When orthorhombic ordered InTe<sub>0.5</sub>S<sub>0.5</sub> (space group Ima2) (-1.2% biaxial strain in the (001) plane) is calculated with HSE06, the theoretical min. direct gap is 0.306 eV.
In experiments on unstrained InP (sphalerite, F-43m), the band gap is 1.35 eV (at Γ). When zinc-blende InP (space group F-43m) (+6.75% shear strain between [001] and [110]) is calculated with r2SCANh, the theoretical min. direct gap is 1.284 eV, the ΔE vs. the undeformed cell is 17.58 meV atom⁻¹ and the shear stress component is 3.254 GPa.
We ran rVV10 on triclinic ordered Sn<sub>1.5</sub>Ge<sub>1.5</sub>Cl<sub>8</sub> (space group P1) (+1.5% uniaxial strain along [100]) and found that its theoretical min. direct gap is 1.309 eV.
When anti-K2NiF4-type K<sub>4</sub>OBr<sub>2</sub> (+3% uniaxial strain along [110]) is calculated with HSE06@PBE, the theoretical min. direct gap is 2.482 eV.
We ran HSE06+D3 on C10H7F2N3O (space group P-1) and found that its theoretical min. direct gap is 4.478 eV.
When He (space group Im-3m) is calculated with evGW0@r2SCAN, the theoretical min. direct gap is 28.93 eV.
Experimentally, BaCu2GeS4 (P3121) has a band gap of 2.47 eV (powder). We ran HSE06 on BaCu2GeS4 (space group I-42m) and found that its theoretical min. direct gap is 2.071 eV and its median optical transition energy is 6.965 eV.
When orthorhombic RbTe (space group Pbam) is calculated with B3LYP, the theoretical min. direct gap is 2.137 eV.
We ran GAM on monoclinic ZnSi<sub>2</sub>O<sub>5</sub> (space group C2/c) and found that its theoretical min. direct gap is 4.200 eV.
We ran vdW-DF on YAl2N3 (space group Amm2) and found that its theoretical min. direct gap is 1.395 eV.
We ran HSE06 on Pb3Cd3SeTe5 (space group Cm) and found that its theoretical min. direct gap is 0.640 eV.
In experiments on HgS (P3221), the band gap is 2.0 eV (α (cinnabar, hexagonal)). We ran DD-r2SCANH on cinnabar (mercury sulfide) and found that its theoretical min. direct gap is 2.767 eV.
We ran B3LYP on orthorhombic CaZn<sub>2</sub>O<sub>3</sub> (space group Immm) (at 5 GPa) and found that its theoretical min. direct gap is 4.184 eV.
We ran evGW0@PBEsol on Li4AlGa3O8 (space group P1) and found that its theoretical min. direct gap is 6.364 eV.
When monoclinic Pb<sub>3</sub>SnS<sub>4</sub> (space group C2/c) is calculated with HSE06, the theoretical min. direct gap is 0.546 eV.
We ran LDA on cubic KBaSb (space group F-43m) and found that its theoretical min. direct gap is 1.263 eV.
When WMoSSe3 (space group P21/m) (at 1.5 GPa) is calculated with GW (G0W0@PBE), the theoretical min. direct gap is 1.566 eV.
When monoclinic K<sub>3</sub>AsP<sub>2</sub> (space group C2/c) is calculated with PBEsol, the theoretical min. direct gap is 0.587 eV.
Measurements on unstrained CdSiP2 (chalcopyrite, I-42d) find a smallest direct gap of 2.71 eV (90 K, thermoreflectance). We ran RS-DDH on cadmium silicon phosphide chalcopyrite (+0.75% biaxial strain in the (001) plane) and found that its theoretical min. direct gap is 1.869 eV.
We ran HSEsol on BiSeCl (space group P21/m) and found that its theoretical min. direct gap is 2.189 eV and its median optical transition energy is 4.605 eV.
We ran HSE06 on hexagonal tungsten disilicide (-0.8% uniaxial strain along [1-100]) and found that its theoretical min. direct gap is 1.104 eV.
When tetragonal FeO<sub>4</sub> (space group I-42m) (on the lattice of RuO4) is calculated with rev-vdW-DF2, the theoretical min. direct gap is 1.036 eV.
We ran GW (G0W0@HSE06) on tetragonal Zr<sub>2</sub>N<sub>2</sub>O (space group I4/mmm) (+3% biaxial strain in the (100) plane, other dimensions held) and found that its theoretical min. direct gap is 3.296 eV.
When monoclinic Y<sub>3</sub>Sc<sub>3</sub>Ta<sub>2</sub>O<sub>14</sub> (space group C2) is calculated with PBEsol, the theoretical min. direct gap is 3.648 eV.